Calculated properties

Crystal & Symmetry & System & experiment & Theory & Remark & Result \\
\hline
trigonal SrGaSiH & P3m1, no. 156 & (10$\bar{1}$0) in-plane biaxial strain of +1.2% & unstrained SrGaSiH (P3m1): volume 19.00 Å³/atom (diffraction) & DFT-r2SCAN & - & volume 19.1 Å³ per atom \\
Ti6CoPt & I4/mmm & - & - & DFT-HSE06 & doubtful: it includes the strain energy of another functional's geometry & formation energy -0.26 eV per atom \\
rhombohedral Nb$_{4}$W$_{2}$RuCu & R$\bar{3}$m, no. 166 & - & - & DFT (LDA) & - & calculated band gap 0.00 eV \\
monoclinic C$_{3}$H$_{8}$ClNO$_{4}$ & P2$_{1}$/c, no. 14 & at a pressure of 1 GPa & C3H8ClNO4 (P21/c) at ambient pressure: volume 9.71 Å³/atom (293 K, diffraction) & SCAN+rVV10 & - & volume 8.2 Å³ per atom \\